ZrVSe$_{4}$ (space group C2/m)
functional: DFT (r2SCAN)
remark: doubtful: it includes the strain energy of another functional's geometry
formation energy: -1.2 eV per atom

NaPdPS$_{4}$ (space group I4/mcm)
functional: hybrid DFT (HSE06)
theoretical band gap: 2.3 eV

V$_{2}$CAsP (space group P2/m)
functional: HSE06+D3(BJ)
formation energy: -0.5 eV per atom

Ba-I, -1.5% biaxial strain in the (001) plane
functional: DFT (r2SCAN)
volume: 64 Å³ per atom
measured: unstrained Ba (Im-3m): volume 62.50 Å³/atom (5 K, diffraction)

BaCaBiSbO$_{6}$ (space group R3)
functional: DFT (PBEsol)
mean electron effective mass: 0.49 electron masses

ordered W$_{0.5}$Mo$_{0.5}$S$_{2}$ (space group P$\bar{6}$m2), -3% uniaxial strain along [11-20]
functional: revPBE0
theoretical band gap: 2.2 eV
measured: unstrained W0.5Mo0.5S2 (alloy, P63/mmc): band gap 1.4 eV (photoluminescence at ambient conditions)

B20 RuGe (space group P2$_{1}$3)
functional: hybrid DFT (HSE06)
remark: doubtful
theoretical smallest direct gap: 0.671 eV
measured: band gap 0.15 eV (B20 cubic, ceramic, electrical resistivity)

AlB$_{2}$P$_{2}$As (space group I$\bar{4}$m2)
functional: SevenNet-l3i5 (machine-learned potential)
shear modulus (Hill average): 62.53 GPa
Young's modulus (Hill average): 162.9 GPa
elastic constant C11: 235.9 GPa
elastic constant C12: 68.07 GPa
elastic constant C13: 103.7 GPa
elastic constant C33: 212.8 GPa

Cd5STe4 (space group Imm2)
functional: DFT (r2SCAN)
formation energy: -0.6 eV per atom

Sc2InN3 (space group P-3m1), +1% uniaxial strain along [0001]
functional: hybrid DFT (HSE06)
theoretical band gap: 2.1 eV

ordered Nb$_{0.5}$Ta$_{0.5}$Mo$_{2}$ (space group Cmmm)
functional: DFT (r2SCAN)
density of states within about 0.2 eV of the Fermi level: 0.409 states/eV per atom

Nb$_{2}$Fe$_{3}$Co (space group R$\bar{3}$m)
functional: AM05
net magnetic moment: 0.4 μB per atom